First-principles data

- rubidium barium palladium sulfide RbBaPdS₇ in Cm, No. 8: r2SCAN+rVV10 magnetic moment per atom 0.00 μB per atom
- lanthanum beryllium silicide LaBe₂Si₂ in I4/mmm, No. 139: r2SCAN meta-GGA magnetic moment per atom 0.00 μB per atom
- RbAuSeS in Cmmm, No. 65: r2SCAN+rVV10 magnetic moment per atom 0.00 μB per atom
- AcMg3N3 in P63/mmc: r2SCAN meta-GGA magnetic moment per atom 0.00 μB per atom
- sodium lanthanum zirconium oxide NaLaZr₂O₆ in Imm2, No. 44: r2SCAN meta-GGA magnetic moment per atom 0.00 μB per atom
- rubidium manganese telluride RbMn₂Te₂ in Fmmm, No. 69: r2SCAN meta-GGA magnetic moment per atom 0.00 μB per atom
- EuCuBi intermetallic in P6₃/mmc, No. 194: r2SCAN+rVV10 magnetic moment per atom 2.34 μB per atom; vs lab value: saturation moment per atom 2.43 μB (hexagonal ZrBeSi-type, single crystal, in a saturating field, along c, 2 K, isothermal magnetisation up to 16 T)
- cobalt manganese oxide CoMn₂O₆ in C2/m, No. 12: r2SCAN+U magnetic moment per atom 0.00 μB per atom
- NaHgBi intermetallic in P6₃/mmc, No. 194: r2SCAN meta-GGA magnetic moment per atom 0.00 μB per atom
- iron cobalt boride Fe₃CoB₂ in Fmm2, No. 42: DFT (PBE) magnetic moment per atom 1.07 μB per atom
- Li₂AuIn intermetallic in F-43m, No. 216: r2SCAN meta-GGA magnetic moment per atom 0.00 μB per atom
- CsCdI3 in F222: HSE06 hybrid DFT magnetic moment per atom 0.00 μB per atom
- lithium yttrium scandium oxide Li₂YScO₄ in P2₁/m, No. 11: r2SCAN meta-GGA magnetic moment per atom 0.00 μB per atom
- silver palladium fluoride AgPdF₆ in P-1, No. 2: DFT (PBE) magnetic moment per atom 0.00 μB per atom
- MgCu in Pm-3m: r2SCAN meta-GGA magnetic moment per atom 0.00 μB per atom
- nickel palladium oxide Ni₂PdO₆ in P-31m, No. 162: r2SCAN+rVV10 magnetic moment per atom 0.00 μB per atom
- LiLu₃Au₂In₃ intermetallic in P-62m, No. 189: r2SCAN meta-GGA magnetic moment per atom 0.00 μB per atom
- Ti2CSe in P63/mmc: DFT (PBE) magnetic moment per atom 0.00 μB per atom
- HfFeInAl₄ intermetallic in P4/mmm, No. 123: r2SCAN meta-GGA magnetic moment per atom 0.00 μB per atom
- ordered Cs₀.₇₅Li₀.₂₅Sn in P-4m2, No. 115: r2SCAN meta-GGA magnetic moment per atom 0.00 μB per atom
- GdWRu4Si3 in P4/nmm: r2SCAN meta-GGA magnetic moment per atom 0.00 μB per atom
- CsCuF6 in R-3: HSE06 hybrid DFT magnetic moment per atom 0.00 μB per atom
- titanium nickel germanide TiNiGe in Pnma, No. 62: r2SCAN meta-GGA magnetic moment per atom 0.00 μB per atom
- NiMnO3 in Cmcm: r2SCAN+rVV10 (remark: the magnetic order is undecided) magnetic moment per atom 0.20 μB per atom; vs lab value: NiMnO3 (ilmenite, R-3): saturation moment per atom 0.14 μB (approximate, per formula unit)